## TaNb2N3 (space group P-62m)
AM05 results
V/N: 10.7 Å³ per atom

## LiNO3 (lithium nitrate) (space group R-3c)
PBEsol results
C33: 69.85 GPa
C44: 20.94 GPa
ν_VRH: 0.232
vL (polycrystal): 5.821 km/s
speed of sound (shear waves, polycrystal): 3.439 km/s
elastic-constant Debye temperature TD: 536.5 K

## cubic barium chloride
HSE06@PBE results
theoretical band-gap energy: 6.94 eV

## hexagonal close-packed rhenium, +1.5% biaxial strain in the (10-10) plane
EAM (force field) results
frequency of the lowest Γ-point optical mode (negative values denote imaginary frequencies): 121.7 cm⁻¹

## ScOs2 (space group P63/mmc)
PET-OMAD-S (machine-learned potential) results
C44: 59.16 GPa
ν_VRH: 0.372
vL (polycrystal): 4.752 km/s
speed of sound (shear waves, polycrystal): 2.146 km/s
elastic-constant Debye temperature TD: 284.4 K
lab value: Debye temperature = 319 K (hexagonal Laves C14, MgZn2-type, calorimetric, low-temperature heat capacity)

## ordered Si0.5Ge0.5 (space group Pmma), -1.5% biaxial strain in the (001) plane
r2SCAN results
longest center-to-vertex distance in the Si coordination polyhedron: 2.386 Å
lattice strain perpendicular to the (001) planes: 1.075 %

## BAs (boron arsenide) (space group F-43m), on the lattice of BP
HSE06@PBE results
theoretical direct band gap: 4.351 eV
lab value: unstrained BAs (zinc blende, F-43m): smallest direct gap = 4.12 eV (300 K, spectroscopic ellipsometry)

## hexagonal diamond silicon (space group P63/mmc), +2% biaxial strain in the (0001) plane
GW (G0W0@PBE) results
theoretical band-gap energy: 0.92 eV
lab value: unstrained Si (4-layer polytype, P63/mmc): band gap = 1.2 eV (optical transmission)

## LaSe (lanthanum monoselenide) (space group Fm-3m), on the lattice of LaS
PBEsol results
theoretical band-gap energy: 0.00 eV
lab value: unstrained LaSe (NaCl type, Fm-3m): band gap = 0 eV (a metal, no gap)

## zinc-blende GaP (space group F-43m), +2.4% biaxial strain in the (001) plane
GFN1-xTB (tight binding) results
V/N: 23.1 Å³ per atom
lab value: unstrained GaP (F-43m): volume = 20.24 Å³/atom (diffraction)

## Pt (platinum)
r2SCAN results
ρ(300 K): 10.5 μΩ·cm
lab value: resistivity = 10.5 μΩ cm (bulk value)

## ordered Sc0.5Ga0.5N (space group R-3m), -1% biaxial strain in the (0001) plane
PBEsol results
lattice strain perpendicular to the (0001) planes: 0.485 %